First-principles data

With r2SCAN, we obtain for a 2D form of WMoTe4 (biaxial in-plane strain ε = -1.6%) an ionization potential of 4.9 eV. With r2SCAN, we obtain for Rb2AgInCl6 double perovskite (-0.5% (001) biaxial strain) a calculated direct band gap of 1.477 eV. With PET-MAD-S 1.6 (machine-learned potential), we obtain for LiFeP [P4/nmm, #129] ([001] axis strained uniaxially by +3%) a strain energy per atom of 3.335 meV per atom and a uniaxial stress (+ tensile, − compressive) of 2.508 GPa. With LDA, we obtain for NbMo [Cmmm] (+2.25% shear strain between [010] and [100]) a density of states within about 0.2 eV of the Fermi energy of 0.593 states/eV per atom, a mean Fermi speed of 8.076 10⁵ m/s, a strain energy per atom of 1.523 meV per atom and a stress in shear of 1.327 GPa. Calculations on GaAlSbBi [P3m1] (+1.5% biaxial strain in the (0001) plane, other dimensions held) with PET-OMat-S (machine-learned potential) yield a strain energy per atom of 4.320 meV per atom and a mean biaxial stress (tension positive) of 1.388 GPa. Calculations on PdAs [Cmc2_1, #36] with PBEsol yield a calculated density of 8.883 g/cc, an avg. NN distance rNN of 2.487 Å, a lattice parameter a of 11.46 Å, a unit cell dimension b of 6.426 Å, a c-axis lattice parameter of 5.523 Å and an average distance from the Pd site to its 8 nearest neighbors of 2.671 Å. Calculations on TiSn2Si3O12 [P2, #3] (+2% (100) biaxial strain) with PBEsol yield a strain energy per atom of 1.785 meV per atom and a mean biaxial stress (tension positive) of 0.936 GPa. Calculations on Cd4Zn2SSe5 [P3m1, #156] (-1.5% (0001) biaxial strain) with r2SCAN yield a mh* (harmonic average over directions) of 0.353 m_0, a strain energy per atom of 4.018 meV per atom and a mean biaxial stress (tension positive) of -1.490 GPa. With SevenNet-0 (machine-learned potential), we obtain for WN [P6_3/mmc, #194] an enthalpy of formation of -0.3 eV atom⁻¹. As measured, WN (δ, WC-type, P-6m2) has a formation enthalpy of -24.5 kJ/mol (298 K). Calculations on TaNbP2 [P-6m2] (at 8 GPa) with PBE yield a density of states within about 0.2 eV of the Fermi energy of 0.170 states/eV per atom and a mean Fermi speed of 3.751 10⁵ m/s. Calculations on MnS [P63/mmc] (-1.2% uniaxial strain along [0001]) with PBE yield a total magnetic moment per atom of 0.0 μB per atom. Calculations on In2BAsBi2 [P3m1] (at 2 GPa) with r2SCAN yield a density of states within about 0.2 eV of the Fermi energy of 0.170 states/eV per atom. Calculations on TiNbCN [R3m, #160] with r2SCAN yield a calculated density of 6.638 g/cc, an avg. NN distance rNN of 2.160 Å, a lattice parameter a of 3.081 Å, a c-axis lattice parameter of 15.23 Å and an average distance from the Nb site to its 6 nearest neighbors of 2.211 Å. Calculations on Ni8CN [Fm-3m] with HSE06 yield a total magnetic moment per atom of 0.3 μB per atom. With r2SCAN, we obtain for BeZn3S4 [P3m1, #156] (-1% (11-20) biaxial strain) a me* of 0.24 m_0. Calculations on β-AlGaO3 [C2/m, #12] with PBE yield a volume per atom of 10 Å^3/atom. With r2SCANh, we obtain for PbPSe3 [P2_1/c, #14] (remark: doubtful: the k-points may have missed a band edge, or a crossing of bands) a calculated band-gap energy of 2.5 eV. Experiment gives it a band gap of 1.88 eV (monoclinic, indirect). With r2SCAN, we obtain for Mn2Sb2Te5 [P-3m1, #164] (AFM, alternating (10-11) planes) (remark: doubtful: it includes the strain energy of another functional's geometry) a total energy relative to the ferromagnetically initialized calculation of -14.54 meV per Mn atom. With PET-OMAD-S (machine-learned potential), we obtain for Au5Sb [R32, #155] a volume per atom of 18 Å^3/atom. With PBEsol, we obtain for GaAlNSb [Pmc2_1, #26] (remark: doubtful: it includes the strain energy of another functional's geometry) an enthalpy of formation of -0.2 eV atom⁻¹. With MACE-MPA-0 (machine-learned potential), we obtain for PdAu4 [C2/m] (-3% biaxial strain in the (010) plane) a volume per atom of 17 Å^3/atom. Calculations on Na2ZnNbO4 [P-6m2] with SevenNet-l3i5 (machine-learned potential) yield an elastic constant C44 of 24.16 GPa and a VRH Poisson's ratio of 0.386. With PBEsol, we obtain for Mg5ZnO6 [Cmmm, #65] (-1% (001) biaxial strain) a strain energy per atom of 2.124 meV per atom and a mean biaxial stress (tension positive) of -3.432 GPa. With rigid-ion Morse (force field), we obtain for 2H-CuAlO2 [P6_3/mmc, #194] (+1% (0001) biaxial strain) a volume per atom of 10 Å^3/atom. In experiments on unstrained CuAlO2 (P63/mmc), the volume is 9.99 Å³/atom (diffraction).